Compound; Space group; System; Method; Remark; Result; measured
monoclinic Pb3ZrTi2O9; Pm; Sb dopant on a Pb site (4-fold site), 1 in 6; PBEsol; -; largest atomic spin magnetic moment 0.257 Bohr magnetons; -
Bi2Sb2SeTe2S3; -; freestanding sheet; r²SCAN+D3(BJ); doubtful; ionisation energy 5.53 eV; -
monoclinic NiCuAl; Cm; -; r2SCAN; -; density of states N(E) averaged over approximately EF ± 0.2 eV 0.485 states/eV per atom; -
CsPb2Br5; I4/mcm; neutral Br vacancy (4-fold site), 32-atom cell; LDA; -; "calculated widest gap in the density of states around EF 2.442 eV; calculated energy of the lowest unoccupied state relative to the highest occupied state 0.000 eV"; undoped CsPb2Br5 (tetragonal, I4/mcm): optical gap = 3.26 eV (powder, UV-visible absorption spectroscopy)
trigonal Mg2ZnO3; P-3m1; neutral interstitial H, under +3% of biaxial strain in the (0001) plane ({111} on the underlying cubic axes), 24-atom cell, from the pure elements; PBE; doubtful: it includes the strain energy of another functional's geometry; ΔEf 2.87 eV; -
hexagonal ordered GaS0.5Se0.5; P-6m2; -; PBE+D3(BJ); -; volume per atom 23.1 Å3/atom; -
monoclinic HfZrTi2O8; P2; -; PBEsol; -; calculated band gap Eg 2.80 eV; -
CaCO; -; (100) film, about 9 Å thick, with Si for the outermost C; PBEsol; -; "average nearest-neighbor distance 1.736 Å; thickness between the outermost atoms 9.450 Å; shortest interatomic distance between a substituted site and the remainder of the film 1.702 Å"; -
O3-NaCoO2; R-3m; (11-20) surface, 8.7 Å film; r²SCAN+rVV10; -; ionisation energy 3.70 eV; -
rhombohedral KLiTa2O6; R3; neutral Li-on-Ta antisite defect (site 2 of 2), 30-atom cell, from the pure elements; PET-OMat-S (machine-learned potential); -; ΔEf 11.18 eV; -
orthorhombic Cd2ZnSeTe2 (010); Imm2; 4.4 Å film; PBE0@PBE; -; calculated band gap Eg 3.02 eV; -
trigonal ordered InSe0.5S0.5; P3m1; freestanding sheet, 1 layer; HSE06@PBE; -; calculated band gap Eg 2.45 eV; -
L10-ordered MnGa (110); -; 11.3 Å film; PBE; doubtful: it includes the strain energy of another functional's geometry; surface energy σ 1.29 J m-2; -
orthorhombic calcium dichloride (010); Pnnm; 12.8 Å film; r2SCAN; -; ionisation energy 8.14 eV; -
AlB2-type vanadium diboride; P6/mmm; C dopant on a B site, 1 in 16; LAK; -; density of states N(E) averaged over approximately EF ± 0.4 eV 0.420 states/eV per atom; -
rhombohedral PbCdTe2 (11-20); R-3m; 4.4 Å film; PBEsol; -; "average nearest-neighbor distance 2.822 Å; film thickness (nucleus to nucleus) 2.432 Å; minimum distance between any two atoms 2.774 Å"; -
trigonal SnSi2Ge3; P3m1; -; LDA; -; density of states N(E) averaged over approximately EF ± 0.4 eV 0.075 states/eV per atom; -
cubic AgSe3; Im-3m; -; MACE-MPA-0 (machine-learned potential); -; volume per atom 21.8 Å3/atom; -
tetragonal InGaAl2N4 (100); I-4; 9.1 Å film; PBEsol; -; ionisation energy 4.79 eV; -
trigonal Zn3SSeTe; P3m1; neutral S-on-Se antisite defect, 24-atom cell, from the pure elements; PBE+D3; doubtful: it includes the strain energy of another functional's geometry; ΔEf -0.35 eV; -
α-lanthanum carbide; -; Ba dopant on a La site, 1 in 8; PBEsol; -; density of states N(E) averaged over approximately EF ± 0.4 eV 0.309 states/eV per atom; -
rhombohedral ordered AgBr0.5I0.5 (11-20); R3m; 4.5 Å film; RPBE+D3; -; ionisation energy 5.23 eV; -
orthorhombic Mg3Se2S (010); Cmc21; 3.6 Å film; HSE06@PBE; -; calculated band gap Eg 4.18 eV; -
rhombohedral GaInO3; R-3; -; r2SCAN; doubtful: it includes the strain energy of another functional's geometry; heat of formation -1.96 eV/atom; -
GeSi5; P3m1; (11-20) surface, 5.8 Å film, hydrogen-capped; HSE06@PBE; -; conduction band minimum below the vacuum level 3.06 eV; -
monoclinic AgNaTiO3; C2/c; -; LDA; -; calculated band gap Eg 0.88 eV; -
rhombohedral lithium aluminum disulfide (11-20); R3m; 9.5 Å film; HSE06@PBE; -; calculated band gap Eg 3.19 eV; -
monoclinic HfGeN2O (010); Cc; 9.3 Å film; PBE; -; ionisation energy 4.46 eV; -
rhombohedral tetraaluminium tricarbide; -; -; HSE06; -; calculated band gap Eg 2.19 eV; band gap = 2.0 eV (approximate value)
rocksalt lead monotelluride (001); Fm-3m; 19.3 Å film; LDA; -; conduction band minimum below the vacuum level 3.98 eV; PbTe (cubic, Fm-3m): electron affinity = 4.6 eV (298 K)
tetragonal ordered Na2S0.5Se0.5 (101); P4/mmm; 3.8 Å film; HSE06@PBE; -; calculated band gap Eg 3.02 eV; -
RuO2; I41/amd; (110) surface, 4.0 Å film; PW91; -; density of states N(E) averaged over approximately EF ± 0.2 eV 1.343 states/eV per atom; -